Formula & Symmetry & System & Theory & Remark & Result & experiment \\
\hline
Co6Cu & No. 164 & - & LDA & - & density of states within about 0.4 eV of the Fermi level 1.040 states/eV per atom; spin polarisation near the Fermi level -32.87 %; largest spin moment on one atom 1.539 μB & - \\
La2ScAlO6 & No. 123 & - & HSE03 & - & theoretical smallest direct gap 4.039 eV & - \\
SiC (carborundum) & No. 194 & - & GFN1-xTB (tight binding) & - & mean electron mass 0.61 m_e & SiC (alpha, wurtzite, P63mc): electron mass = 0.6 m_e (300 K) \\
Zn2NCl & R3m & -1% biaxial strain in the (0001) plane & PBE+D3(BJ) & - & volume 16 Å³/atom & - \\
Mn6TeSe5 & No. 155 & - & PBE & - & largest spin moment on one atom 4.038 μB & - \\
ordered Ta0.75Nb0.25N & No. 5 & strained +3.38% in shear between [010] and [100] & PBE0@PBE & - & theoretical band gap 1.5 eV & - \\
BaTi2SnO6 & P4/mmm & - & MACE-MPA-0 (machine-learned potential) & - & energy of formation -2.8 eV/atom & - \\
Ba2TiSnO6 & P4/mmm & - & LDA & - & volume 13 Å³/atom & - \\
ordered Mg0.25Zn0.75O & No. 156 & (0001) in-plane biaxial strain of -2% & rSCAN & - & theoretical smallest direct gap 1.695 eV & Mg0.25Zn0.75O (alloy, wurtzite, P63mc): band gap = 3.8 eV (film, 300 K, optical absorption) \\
Al4As3Sb & Pmm2 & -2.4% biaxial strain in the (100) plane, other dimensions held & PET-MAD-S 1.6 (machine-learned potential) & without LO-TO splitting & top optical phonon 391 cm-1 & - \\
MgTiSe3 & No. 8 & - & MACE-MPA-0 (machine-learned potential) & - & energy of formation -1.0 eV/atom & - \\
ordered W0.5Mo0.5S2 & - & nanosheet, uniaxial strain εyy = -0.75%, y in-plane and ⊥ shortest lattice vector & PBEsol & - & ionization energy 5.8 eV & - \\
HfGe5N8 & No. 82 & - & PET-MAD-S 1.6 (machine-learned potential) & without LO-TO splitting & top optical phonon 878 cm-1 & - \\
Fe5Co2Pt2Ni & No. 123 & uniaxial strain ∥ [110]: +2% & PBEsol & - & density of states within about 0.2 eV of the Fermi level 0.825 states/eV per atom; spin polarisation near the Fermi level -55.97 %; largest spin moment on one atom 2.764 μB; energy relative to the unstrained cell 2.808 meV/atom; uniaxial stress, positive in tension 4.027 GPa & - \\
CrPS4 (chromium phosphorus tetrasulfide) & No. 12 & - & LDA & - & volume 19 Å³/atom & CrPS4 (C2): volume = 20.16 Å³/atom (diffraction) \\
InGaPSb & P3m1 & - & PET-OMat-S (machine-learned potential) & - & volume 28 Å³/atom & - \\
zinc-blende cadmium(II) selenide & No. 216 & at a pressure of 6 GPa & r²SCAN & - & theoretical smallest direct gap 1.229 eV & CdSe (sphalerite, F-43m) at ambient pressure: band gap = 1.7 eV (300 K, direct) \\
hcp copper & - & ε_biax = +1.6% in the (0001) plane, all other strains zero & GFN1-xTB (tight binding) & without LO-TO splitting & top optical phonon 139 cm-1 & - \\
TiRuO4 & No. 14 & at a pressure of 5 GPa & BLYP & - & density of states within about 0.4 eV of the Fermi level 0.644 states/eV per atom; spin polarisation near the Fermi level -6.77 %; largest spin moment on one atom 0.155 μB & - \\
Ti4Ir5Ni & No. 123 & - & MACE-MPA-0 (machine-learned potential) & - & volume 15 Å³/atom & - \\
D023 hafnium trialuminide & - & (110) in-plane biaxial strain of +1% & r²SCAN & - & lattice constant a 3.986 Å; lattice constant c 17.23 Å; density 6.295 g/cm³; mean distance to the nearest neighbour 2.801 Å; shortest distance from Al to its first shell of neighbours 2.800 Å; longest distance from Al to its first shell of neighbours 3.005 Å & unstrained HfAl3 (I4/mmm): a = 3.99, c = 17.15 Å (X-ray diffraction), density = 6.31 g/cm³ (X-ray) \\
Ba2ZrSnO6 & No. 123 & (001) in-plane biaxial strain of +0.5% & PBEsol & - & energy relative to the unstrained cell 0.624 meV/atom; mean in-plane stress, positive in tension 1.625 GPa & - \\
VSi4C5 & No. 44 & - & PBEsol & - & energy of formation -0.1 eV/atom & - \\
ZrHfMo2Si4 & Pmm2 & - & PBE & - & density 7.172 g/cm³; mean distance to the nearest neighbour 2.615 Å; lattice constant a 3.100 Å; lattice constant b 7.961 Å; lattice constant c 5.385 Å; mean distance from the Hf site to its 12 nearest neighbours 2.953 Å & - \\
Na2Nb2O3Se3 & R3 & - & PBE & - & density 4.611 g/cm³; mean distance to the nearest neighbour 2.230 Å; lattice constant a 6.185 Å; lattice constant c 16.85 Å; mean distance from the Se site to its first shell of neighbours 2.406 Å & - \\
AgMo3 & Cmmm & - & SevenNet-l3i5 (machine-learned potential) & without LO-TO splitting & top optical phonon 216 cm-1 & - \\
SbSBr (antimony sulfide bromide) & - & nanosheet & HSEsol & - & theoretical band gap 0.9 eV & - \\
PdSeS & P21/c & +1% uniaxial strain along [001] & rVV10 & without LO-TO splitting & top optical phonon 400 cm-1 & - \\
AlSb & F-43m & on the lattice of GaSb & PBE+SOC & without LO-TO splitting & top optical phonon 307 cm-1 & unstrained AlSb (F-43m): highest zone-centre phonon = 319 cm⁻¹ (infrared reststrahlen reflectivity) \\
Sn3Si7 & R3m & -1.6% biaxial strain in the (0001) plane & PET-OMat-S (machine-learned potential) & - & volume 24 Å³/atom & - \\
AuAg2Sn3 & No. 65 & - & LDA & - & density of states within about 0.2 eV of the Fermi level 0.379 states/eV per atom & - \\
ordered CdSe0.75Te0.25 & No. 156 & uniaxial strain ∥ [0001]: -1.5% & PBEsol & - & lowest optical phonon at the zone centre (negative if imaginary) 22.71 cm⁻¹ & - \\